CaYAgS3 (space group P21/m) by r2SCAN => formation energy -1.82 eV/atom
Fe4Pt (space group I4/m) by PBEsol+DMFT => largest lasting moment of a d shell in the paramagnet 2.281 μB, largest instantaneous moment of a d shell 2.614 μB
Cl3CsK2 (space group No. 71), (010) facet, d_slab = 6.6 Å by PBEsol => surface energy 0.10 J/m2
Mg5O6V (space group No. 12), (010) facet, d_slab = 9.0 Å by PBEsol+DMFT => largest lasting moment of a d shell in the paramagnet 2.905 μB, largest instantaneous moment of a d shell 3.000 μB
Al2GeSe (space group No. 47) by optB88-vdW => density of states within about 0.4 eV of the Fermi level 0.289 states/eV per atom
Al3Ge2Hf3Pt (space group No. 189), (10-10) facet, d_slab = 5.9 Å by SG4 => work function 3.50 eV
Al2Ru3W (space group No. 123), (101) facet, d_slab = 11.4 Å by HSE06 => computed band gap 0.00 eV
TaNbCo4 (space group P-6m2) by PBEsol => density of states within about 0.4 eV of the Fermi level 1.447 states/eV per atom, spin polarisation near the Fermi level -3.60 %, largest spin moment on one atom 0.231 μB
rhombohedral Bi2Se3 (space group R-3m), Ni substituting for Bi, 1 in 14 by HSE06 (remark: doubtful: the moment doesn't fit the electron count, so bands are partly filled on this k-mesh) => computed widest gap near the Fermi level 0.960 eV, computed gap between filled and empty levels 0.000 eV, net spin moment of the cell 1.5 μB, largest spin moment on one atom 1.542 μB; vs expt.: undoped Bi2Se3 (tetradymite, R-3m): band gap 0.27 eV (298 K)
AlCaCuZn (space group No. 160), (11-20) facet, d_slab = 6.4 Å by PBEsol => work function 4.02 eV
CaRuO3 (space group Pnma), (001) surface, 7.9 Å film by HSEsol => computed band gap 0.00 eV; vs expt.: bulk CaRuO3 (Pnma): band gap 0 eV (a metal, no gap)
Cd4Se3Te (space group Pc), S substituting for Se (site 1 of 3), 1 in 12 by revPBE0 => computed widest gap near the Fermi level 2.192 eV, computed gap between filled and empty levels 2.192 eV
KSO4 (space group P-1), neutral O vacancy (site 3 of 4), 24-atom cell, from the pure elements by SevenNet-0 (machine-learned potential) (remark: doubtful: it relaxed to a cell whose proportions differ from the given one's by over 8%) => formation energy 2.24 eV
Cu2MoSe4 (space group No. 121), 2D sheet, 2L by r2SCAN+rVV10 => hole mass (harmonic mean over directions) 0.525 m_e
LaN4Na2Re (space group No. 5) by r2SCAN => onset of strong absorption (10 per μm) 2.627 eV, reflectance at 589 nm 22.41 %, refractive index at 589 nm 2.798, extinction coefficient at 589 nm 0.008, refractive index at 193 nm 2.250, extinction coefficient at 193 nm 0.977
Cd4La3Pt4 (space group No. 71) by vdW-DF-cx => density of states within about 0.4 eV of the Fermi level 0.549 states/eV per atom
AlCsTe2 (space group No. 140), (100) facet, d_slab = 4.5 Å by HSE06 => electron affinity 2.39 eV
MgN5Ti4 (space group No. 71) by PBEsol => bulk modulus 269 GPa
Al2Co3Ti (space group No. 65), (010) facet, d_slab = 6.1 Å by PBEsol => density of states within about 0.2 eV of the Fermi level 0.775 states/eV per atom, largest spin moment on one atom 0.000 μB
BaBrHO (space group No. 62) by HLE17 => computed smallest direct gap 5.960 eV
PbFCl-type calcium hydride chloride (space group No. 129), neutral Cl monovacancy, relative to the pure elements, supercell of 48 atoms by vdW-DF2 (remark: doubtful: it includes the strain energy of another functional's geometry) => formation energy 4.61 eV
Hf3Ru4Zr (space group No. 47), neutral Ru monovacancy (next to 6 Hf and 2 Zr), relative to the pure elements, supercell of 32 atoms by HSE06 (remark: doubtful: it includes the strain energy of another functional's geometry) => formation energy 2.92 eV
Ba4SrInAl5 (space group P-6m2), K substituting for Ba (14-fold site), 1 in 12 by PET-OMAD-S (machine-learned potential) => substitution energy 1.07 eV
FrHgLiSe2 (space group No. 119), Bi-for-Se substitution, 1 out of 10 by r2SCAN => computed widest gap near the Fermi level 0.762 eV, computed gap between filled and empty levels 0.762 eV
CrMnV2 (space group No. 225) by HSE06 => density of states within about 0.4 eV of the Fermi level 0.538 states/eV per atom
TiZn6Zr5 (space group No. 65), (010) facet, d_slab = 20.7 Å by HSE12 => density of states within about 0.2 eV of the Fermi level 0.264 states/eV per atom
Ta4W5 (space group No. 139), vanadium-for-W substitution (next to 8 W), 1 out of 15 by vdW-DF3-opt2 => density of states within about 0.4 eV of the Fermi level 0.730 states/eV per atom
YScCS (space group R3m), N substituting for C, 1 in 13 by MACE-MPA-0 (machine-learned potential) => substitution energy -2.52 eV
SbTe (space group No. 164), I-for-Te substitution (site 2 of 3), 1 out of 24 by optB88-vdW (remark: doubtful) => substitution energy -0.09 eV
Ba3PbO5 (space group P-43m) by r2SCAN => formation energy -2.25 eV/atom
trirutile zinc tantalate, (001) facet, d_slab = 13.7 Å by r2SCAN => electron affinity 4.60 eV
BaMgO2 (space group No. 62), (001) facet, d_slab = 12.0 Å by HSE06 => computed band gap 4.25 eV